Task: estimate the r²SCAN result for Ba₄Lu₂ScHO₇I₂ (I4mm, No. 107).
Answer: cell volume per atom 20.4 Å³/atom

Task: estimate the r²SCAN result for Ti2Ag3C (P-3m1).
Answer: cell volume per atom 15.3 Å³/atom

Q: What does r²SCAN+rVV10 give for BaRhIn (P21/c)?
A: The cell volume per atom is 28.6 Å³/atom.

Task: estimate the r²SCAN result for NaPaO₃ (R3c, No. 161).
Answer: cell volume per atom 14.7 Å³/atom

Task: estimate the r²SCAN+rVV10 result for Li₃CdAsSe (R-3m, No. 166).
Answer: cell volume per atom 19.2 Å³/atom

Task: estimate the r²SCAN result for cuprous selenide (Pnma, No. 62) (NSP calculation).
Answer: cell volume per atom 16.5 Å³/atom
Measurements on Cu2Se (F-43m) find a volume of 16.60 Å³/atom (diffraction).

Q: What does r²SCAN give for Ti₂CuSb₃ (P-4m2, No. 115)?
A: The cell volume per atom is 19.8 Å³/atom.
Experimentally, it has a volume of 22.18 Å³/atom (diffraction).

Task: estimate the r²SCAN result for Na2USiO6 (P-1).
Answer: cell volume per atom 14.2 Å³/atom
When Na2USiO6 (I41/acd) is measured, the volume is 13.52 Å³/atom (diffraction).